compound & space group & case & theory & remark & result & experimental value \\
\hline
rhombohedral GaInN₂ & R3m & - & DFT-PBEsol & - & volume 13.4 Å³ per atom & - \\
monoclinic SnInAg₇Au & Pm & - & SevenNet-0 (machine-learned potential) & - & volume 19.5 Å³ per atom & - \\
rhombohedral TiYO₃ & R3c & - & SevenNet-l3i5 (machine-learned potential) & - & bulk modulus 141 GPa & TiYO3 (GdFeO3-type perovskite, Pnma): bulk modulus 163 GPa (isothermal, from high-pressure compression) \\
Ag3Hg3Sn2 & Pmm2 & - & r2SCAN+rVV10 & doubtful: it includes the strain energy of another functional's geometry & energy of formation 0.11 eV per atom & - \\
InAlSb2 & Pmn21 & -1.5% biaxial strain in the (100) plane & SevenNet-l3i5 (machine-learned potential) & - & lowest optical phonon at the zone centre (negative if imaginary) 29.93 cm⁻¹ & - \\
rhombohedral BiSbSe₂Te & R3m & +2.4% biaxial strain in the (0001) plane & PET-OMAD-S+D3(BJ) (machine-learned potential) & - & lowest optical phonon at the zone centre (negative if imaginary) 54.01 cm⁻¹ & - \\
NaAgO4 & P2/m & on the lattice of NaLiO4 & DFT-PBEsol & doubtful: the average over energy may be far from the value at the Fermi level itself, and can even change the other way & density of states within about 0.2 eV of the Fermi level 0.531 states/eV per atom & - \\
tetragonal tin(IV) oxide & P4₂/nmc & on the lattice of ZrO2 & r2SCAN+SOC & without LO-TO splitting & top optical phonon 706 cm⁻¹ & unstrained SnO2 (rutile, P42/mnm): highest zone-centre phonon 779.5 cm⁻¹ (powder, 80 K, Raman spectroscopy) \\
inverse Heusler RuMn₂Si & - & - & PET-OMat-S (machine-learned potential) & - & volume 12.0 Å³ per atom & - \\
monoclinic Hf₂S₂SeTe & Cm & - & DFT (LDA) & doubtful: it includes the strain energy of another functional's geometry & energy of formation -1.36 eV per atom & - \\
ScInN2 & R-3m & - & DFT-PBEsol & - & volume 11.9 Å³ per atom & - \\
cubic CoAgK₂F₆ & Fm3̄m & -0.5% biaxial strain in the (001) plane & DFT-PBEsol & doubtful: the cells may differ in a second way, such as a distortion that only some of them made, so their differences needn't come from the stated change & density of states within about 0.2 eV of the Fermi level 0.957 states/eV per atom; spin polarisation near the Fermi level -70.51 %; largest spin moment on one atom 2.697 μB & - \\
Pt2Si & P-62m & +3% uniaxial strain along [1-100], other dimensions held & DFT-PBEsol & - & mean distance to the nearest neighbour 2.419 Å; shortest distance from Si to its first shell of neighbours 2.371 Å; longest distance from Si to its first shell of neighbours 2.582 Å & - \\
rhombohedral AlInO₃ & R32 & -3.6% biaxial strain in the (10-10) plane & DFT-PBE & - & lattice constant c 13.28 Å; density 6.023 g/cm³; mean distance to the nearest neighbour 1.945 Å; shortest distance from Al to its first shell of neighbours 1.876 Å; longest distance from Al to its first shell of neighbours 2.009 Å; strain normal to the (10-10) plane 3.260 % & - \\
hcp elemental rhodium & P6₃/mmc & - & DFT-r2SCAN & - & density of states within about 0.2 eV of the Fermi level 1.568 states/eV per atom & - \\
WHf3O8 & Cmmm & - & DFT-PBEsol & doubtful: it includes the strain energy of another functional's geometry & energy of formation -3.08 eV per atom & - \\
alpha-ZrSi & Pnma & - & DFT-PBE & - & density of states within about 0.2 eV of the Fermi level 0.256 states/eV per atom & - \\
monoclinic Co₂PdHfSi₄ & Pm & at 8 GPa & DFT-r2SCAN & - & density of states within about 0.2 eV of the Fermi level 0.371 states/eV per atom & - \\
ZrSi2N4 & Pm & +2% uniaxial strain along [100], other dimensions held & PBE0 & - & calculated band gap 3.91 eV & - \\
fluorite-type In₂Pt & - & at 4 GPa & DFT-PBEsol & - & volume 20.9 Å³ per atom & In2Pt (Fm-3m) at ambient pressure: volume 21.48 Å³/atom (diffraction) \\
CoPd & R-3m & -1.5% uniaxial strain along [0001], other dimensions held & DFT-PBEsol & - & net moment 1.08 μB per atom & unstrained CoPd (Fm-3m): saturation moment per atom 1.16 μB (extrapolated to 0 K and infinite field, magnetic induction) \\
orthorhombic AlGaPSb & Pmm2 & - & DFT-PBE & - & volume 25.6 Å³ per atom & - \\
orthorhombic TaNbSi & Ima2 & - & DFT-PBEsol & - & energy of formation -0.62 eV per atom & - \\
B2 MoW & Pm3̄m & - & DFT-r2SCAN & doubtful & mean Fermi velocity 6.010 10⁵ m/s & - \\
orthorhombic plumbous chloride & Cmce & - & PBE0@PBE & - & calculated smallest direct gap 4.844 eV & PbCl2 (Pnma): band gap 4.86 eV (probably a direct gap, at an unstated temperature, from optical spectra, on microcrystals embedded in NaCl) \\
SnSi3C4 & P-43m & -1.2% uniaxial strain along [111] & DFT-r2SCAN & - & energy relative to the unstrained cell 2.510 meV/atom; uniaxial stress, positive in tension -5.686 GPa & - \\
RbAgI2 & P-3m1 & on the lattice of RbAgBr2 & DFT-PBE & - & hole mass (harmonic mean over directions) 0.739 m_e & - \\
Cu & Fm-3m & +2.4% uniaxial strain along [111] & DFT-PBE & - & calculated band gap 0.00 eV & unstrained Cu (Fm-3m): band gap 0 eV (a metal, no gap) \\
ZrSi2O6 & C222 & - & PBE0@PBE & - & calculated band gap 7.55 eV & - \\
In6GaPAs6 & Imm2 & +2.4% shear strain between [010] and [001] & DFT (LDA) & - & energy relative to the unstrained cell 1.876 meV/atom; shear stress 0.949 GPa & - \\
InGaP2 & P3m1 & +3% biaxial strain in the (0001) plane & DFT-PBE & - & volume 24.8 Å³ per atom & - \\
monoclinic SbVBr₈ & P2 & -1.5% biaxial strain in the (010) plane & PBE+D3(BJ) & doubtful: the gap is so narrow that the bands may be inverted & mean electron mass 0.87 electron masses & - \\